Simulation summary

At the DFT-PBEsol level, HgGaSn2O6 [R3] (+3% biaxial strain in the (0001) plane) shows a lattice constant a of 5.683 Å, a lattice constant c of 13.69 Å, a density of 7.855 g/cm³, a mean distance to the nearest neighbour of 2.106 Å, a shortest distance from O to its first shell of neighbours of 2.015 Å and a longest distance from O to its first shell of neighbours of 2.285 Å.
At the PET-MAD-S 1.6 (machine-learned potential) level, Ba2SbNbS6 [P-3m1] shows a volume of 26.3 Å³ per atom.
At the optB88-vdW level, tetragonal zinc(II) fluoride (uniaxial strain ε = -0.8% along [100]) (remark: doubtful) shows a hole mass (harmonic mean over directions) of 3.020 m_e.
According to DFT-r2SCAN, InAlPSb [R3m] has a volume of 27.3 Å³ per atom.
In experiments on unstrained WO3 (P4/nmm), the volume is 13.83 Å³/atom (diffraction). At the DFT-PBEsol level, tetragonal tungstia [P4/nmm] (-1% isotropic strain within the (001) plane) shows a volume of 13.8 Å³ per atom.
At the DFT-PBEsol level, a two-dimensional crystal of ordered PbS0.5Se0.5 shows a mean distance to the nearest neighbour of 2.722 Å, a height between the outermost atoms of 2.773 Å, a lattice constant a of 4.249 Å, a lattice constant b of 4.256 Å and a mean distance from the Pb site to its 3 nearest neighbours of 2.883 Å.
At the DFT-PBE level, ordered Ge0.7Si0.3 [R3m] (-0.5% isotropic strain within the (11-20) plane) shows a volume of 22.5 Å³ per atom.
In the lab, SnO (Cmc21) at ambient pressure shows a volume of 19.88 Å³/atom (diffraction). At the PBE+D3(BJ) level, SnO (tin(II) oxide) [Cmc21] (under 2 GPa pressure) shows a volume of 16.5 Å³ per atom.
According to GW (G0W0 from PBE), GeSi2O6 [C2] has a calculated band gap of 7.83 eV.
At the optB88-vdW level, ordered Sn0.25Si0.75 [P21/m] shows a lowest optical phonon at the zone centre (negative if imaginary) of 23.60 cm⁻¹.
At the DFT-PBE level, HfTiGe2Si2 [C2] shows a formation energy of -0.44 eV per atom.
As measured, MnTe (P63/mmc) has a volume of 25.25 Å³/atom (diffraction). At the MACE-MPA-0 (machine-learned potential) level, MnTe (manganese monotelluride) [P63/mmc] shows a volume of 23.9 Å³ per atom.
According to DFT-PBE, NaLiAg2In4S8 [C2] (+4.5% isotropic strain within the (001) plane) (remark: doubtful: it includes the strain energy of another functional's geometry) has an energy relative to the unstrained cell of 5.180 meV/atom.
According to PW91, HfZrSiO6 [P3m1] has a calculated band gap of 2.45 eV.
According to DFT-r2SCAN, 2H-copper indium oxide (shear strain of +1.2% between the [11-20] and [0001] directions) has a calculated smallest direct gap of 1.181 eV.
At the DFT-HSE06 level, CsLaCl4 [R-3m] shows a calculated smallest direct gap of 6.220 eV.
At the DFT (LDA) level, MoSSe [P-3m1] (-4.5% isotropic strain within the (0001) plane) shows a calculated smallest direct gap of 1.470 eV.
According to DFT-r2SCAN, Zr2As3PS12 [Pm] has an electron effective mass of 0.87 electron masses.
According to MACE-MPA-0 (machine-learned potential), MoW2S9 [Cmmm] (at 1 GPa) has a volume of 26.3 Å³ per atom.
According to B3LYP, PbSi6C7 [R3m] has a calculated smallest direct gap of 2.041 eV.
According to MACE-MPA-0 (machine-learned potential), IrRu2Co [P-6m2] (remark: without LO-TO splitting) has a highest zone-center phonon of 249 cm⁻¹.
At the MACE-MPA-0 (machine-learned potential) level, Co2NiCu [Cm] (remark: without LO-TO splitting) shows a highest zone-center phonon of 263 cm⁻¹.
At the SevenNet-l3i5 (machine-learned potential) level, BaSrTi2O6 (BST 50/50) [Fm-3m] (under 2.5 GPa pressure) shows a volume of 12.5 Å³ per atom.
According to PW91, Nb6WC2N5 [P3m1] ((0001) in-plane biaxial strain of +1.5%, no out-of-plane cell relaxation) has a calculated band gap of 0.00 eV.